DFT results

| Compound | Space group | Theory | Ni spin magnetic moment m<sub>s</sub> [Bohr magnetons] | expt. |
|---|---|---|---|---|
| C16 Zr<sub>2</sub>Ni | - | LDA | 0.00 | - |
| rhombohedral NiS | - | revPBE | 0.00 | NiS (B8, P63/mmc): ordered moment = 1.5 μB (for Ni, 0 K) |
| perovskite KNiF3 | Pm-3m | revPBE+D3 | 1.57 | ordered moment = 2.2 μB (perovskite, for Ni) |
| O'3-NaNiO<sub>2</sub> | - | HSEsol | 0.83 | ordered moment = 1 μB (monoclinic Jahn-Teller distorted layered structure, powder, for Ni, neutron diffraction) |